Simulation summary

rhombohedral CdIn4P4S in R3m
functional: HSE06
calculated least direct gap: 1.30 eV
calculated band gap with spin-orbit coupling: 1.26 eV

tetragonal LiRh8CuIn10 (310) in P4/m
functional: r2SCAN+rVV10
surface energy: 1.28 J/m²

monoclinic TlY2BiO7 in C2
functional: r²SCAN
energy of formation: -2.24 eV per atom

monoclinic LiCaYMgS4 in P2/m
functional: r2SCAN+rVV10
energy of formation: -2.10 eV per atom

monoclinic HfZr2Cl6 (011) in Cm
functional: r2SCAN+rVV10
remark: may be polar
surface energy: 0.71 J/m²

beta-Ga2O3 in C2/m
functional: G0W0 from r2SCAN (with r2SCAN's spin-orbit coupling added)
calculated least direct gap by G0W0 with spin-orbit coupling: 4.94 eV
calculated excess of the least direct gap over the band gap by G0W0 with spin-orbit coupling: 0.09 eV

cubic perovskite SrGeO3
functional: r²SCAN
density: 6.27 g/cm³
energy above competing phases: 77 meV/atom
cohesive energy: 5.25 eV/atom
expt.: SrGeO3 (triclinic, P-1): density 4.47 g/cm³ (direct density measurement)

Sr6La6RhPd24Zn8 in Pm-3m
functional: r²SCAN
bulk modulus: 89 GPa

triclinic AuTaN2 in P-1
functional: r²SCAN
net moment: 0.00 μB per atom

triclinic Si2P2H7 in P-1
functional: r²SCAN
energy of formation: -0.01 eV per atom

monoclinic K2InCr2VS8 in C2/m
functional: r²SCAN
volume: 23.8 Å³ per atom

orthorhombic LiZn2BS4 in Pna21
functional: r²SCAN
remark: no self-trapped carrier was found
hole self-trapping energy: 0.00 eV

wolframite-type MgWO4 in P2/c
functional: r²SCAN
shear modulus: 67 GPa
Young's modulus: 175 GPa

orthorhombic NaBiTi2O6 in Pmc21
functional: r²SCAN
volume: 11.6 Å³ per atom

tetragonal V3ON3 in I-4
functional: r²SCAN
volume: 9.7 Å³ per atom

trigonal Ta6BCN (2-1-11) in P312
functional: r²SCAN
work function: 4.49 eV

monoclinic PbSnCl2F4 in Cm
functional: HSE06
calculated band gap: 4.94 eV

monoclinic Tl2Ge2O7 in C2/m
functional: r²SCAN
net moment: 0.00 μB per atom

orthorhombic BaIrO2 (110) in Cmcm
functional: BEEF-vdW, on RPBE's structures
adsorption energy of O by BEEF-vdW: 1.28 eV
adsorption energy of CO by BEEF-vdW: -1.06 eV
adsorption energy of O less that of CO by BEEF-vdW: 2.33 eV

orthorhombic BaYCuTe3 in Cmcm
functional: r2SCAN+rVV10
bulk modulus: 42 GPa

Ni3Cu2Al4Ge2 in P-3m1, (0001) surface, slab: large
functional: r²SCAN
adsorption energy of Cl by r2SCAN: 0.02 eV

GeTa4O12 in I-4
functional: r²SCAN
shear modulus: 78 GPa
Young's modulus: 201 GPa

cubic Zr3TiO8 in Ia-3
functional: r²SCAN
energy of formation: -3.54 eV per atom

orthorhombic Sc7Pd39BeSn8Si (010) in Imm2
functional: r²SCAN
surface energy: 1.36 J/m²

SrCa3O4 in Pm-3m
functional: r²SCAN
hole self-trapping energy: 0.41 eV
depth of the self-trapped hole's level: 1.14 eV

monoclinic Ag4Hg4V3O12(AsO4) in C2
functional: r²SCAN
Young's modulus: 35 GPa

NiTi2S4 in C2/m, (001) surface
functional: r²SCAN
work function: 4.67 eV

trigonal FeCo2C in P-3m1
functional: r²SCAN
density: 7.79 g/cm³
energy above competing phases: 300 meV/atom
cohesive energy: 5.24 eV/atom
states at Fermi level: 0.43 per eV per atom

monoclinic Lu4Si6P3N17 in Cm
functional: r²SCAN
shear modulus: 95 GPa
Young's modulus: 244 GPa

orthorhombic CaGdLuO4 in Imma
functional: PBEsol ΔSCF, scaled to measurement
estimated energy of Ce³⁺'s lowest 4f-5d absorption: 2.72 eV

Rh3Pt2Ge in P3m1
functional: r2SCAN+rVV10
energy of formation: -0.16 eV per atom

Rh2InGe2 in P-3m1
functional: PBEsol
density: 9.08 g/cm³
energy above competing phases: 123 meV/atom
states at Fermi level: 0.24 per eV per atom